the MoSe2(0001) [P63/mmc]/Ba3Nb2O8(01-12) [R-3m] interface, coincidence cell 3 was studied in r2SCAN+rVV10 with HSE06 band edges, where its valence band offset ΔEv (positive if lower in Ba3Nb2O8) equals 1.90 eV and its conduction band offset ΔEc (positive if lower in Ba3Nb2O8) equals -2.89 eV. Within r2SCAN+rVV10 with HSE06 band edges, the Ta(110)/HfO2(110) (polar orthorhombic hafnia structure) interface is found to have a φBn of 2.08 eV. Within GGA-PBEsol, Co3InSn2 (P6/mmm, #191) is found to have a bulk elastic modulus of 140 GPa. a film of WC(10-10) [P-6m2] on La2O2Te(101) [I4/mmm], coincidence cell 2 was studied in r2SCAN+rVV10 (remark: this method failed a lab check: work of separation), where its work per unit area to separate the interface into two free surfaces equals 0.838 J m⁻². In the lab, Fe (Im-3m) shows a volume of 11.73 Å³/atom (diffraction). Fe (Im-3m) (no spin) was studied in r²SCAN, where its V/N equals 10.1 Å³/atom. Within r2SCAN+rVV10, P-3m1 TiTe2(0001) on Fm-3m LaSe(100) is found to have a work per unit area to separate the interface into two free surfaces of 1.11 J m⁻², a minimum distance across the interface d_min of 3.18 Å and a contact potential difference Φ(TiTe2) − Φ(LaSe) of 2.69 eV. Within r2SCAN+rVV10 with HSE06 band edges, F-43m InAs(110) on P63/m Ba4Ta2O9(0001), fit 2 is found to have a valence band offset ΔEv (positive if lower in Ba4Ta2O9) of 1.84 eV and a conduction band offset ΔEc (positive if lower in Ba4Ta2O9) of -3.47 eV. Within r2SCAN+rVV10, R-3m LiCoO2(10-14) on Fd-3m Si(111), fit 4 is found to have a minimum distance across the interface d_min of 1.73 Å.